| crystal | system | method | calculated widest band gap in the vicinity of the Fermi level [eV] | calculated E_gap (HOMO-LUMO) [eV] | lab value |
|---|---|---|---|---|---|
| alpha-copper(II) orthovanadate | boron dopant on a copper site (5-fold site), 1/6 substitution | r2SCAN+D3(BJ)-ATM | 0.477 | 0.024 | undoped Cu3V2O8 (P-1): band gap = 2.18 eV (powder, diffuse reflectance) |